Measurements on Nb3Pt (Pm-3n) find a volume of 16.96 Å³/atom (diffraction). A15 Nb3Pt (Pm-3n) was studied in GGA-PBEsol, where its average volume per atom equals 17 Å3/atom.
Within GGA-PBEsol, rhombohedral FrKBr2 (R-3m) is found to have an average volume per atom of 42 Å3/atom.
Within rev-vdW-DF2, monoclinic Sr2Ag3In (Cm) (at 2 GPa) is found to have an average volume per atom of 26 Å3/atom.
Within r2SCAN+D3(BJ), trigonal Cu2AgSn2 (P-3m1) is found to have an average volume per atom of 18 Å3/atom.
tetragonal Zn2SSe (P-4m2) was studied in GGA-PBEsol, where its average volume per atom equals 21 Å3/atom.
Within r²SCAN, Bi4SeTe5 (C2/m) is found to have an average volume per atom of 36 Å3/atom.
Within r²SCAN, cubic manganese fluorotitanate (MnTiF6) (Fm-3m) (-2% strain applied along the [111] axis) is found to have an average volume per atom of 15 Å3/atom.
In experiments on unstrained TiN (Fm-3m), the volume is 9.51 Å³/atom (diffraction). Within optPBE-vdW, titanium(III) nitride (TiN) (+0.5% equibiaxial strain in (001)) is found to have an average volume per atom of 10 Å3/atom.
As measured, unstrained Si (Ia-3) has a volume of 18.26 Å³/atom (diffraction). Si (Ia-3) (-2% biaxial strain in the (001) plane) was studied in GGA-PBEsol, where its average volume per atom equals 17 Å3/atom.
Within GGA-PBEsol, trigonal Zr5WC3 (P3m1) is found to have an average volume per atom of 16 Å3/atom.
Experimentally, InP (F-43m) at ambient pressure has a volume of 25.27 Å³/atom (diffraction). InP (I4/m) (at 0.5 GPa) was studied in SOGGA, where its average volume per atom equals 20 Å3/atom.
Within r²SCAN, tetragonal CaCuO2 (P4/mmm) (-1% strain applied along the [100] axis) is found to have an average volume per atom of 12 Å3/atom.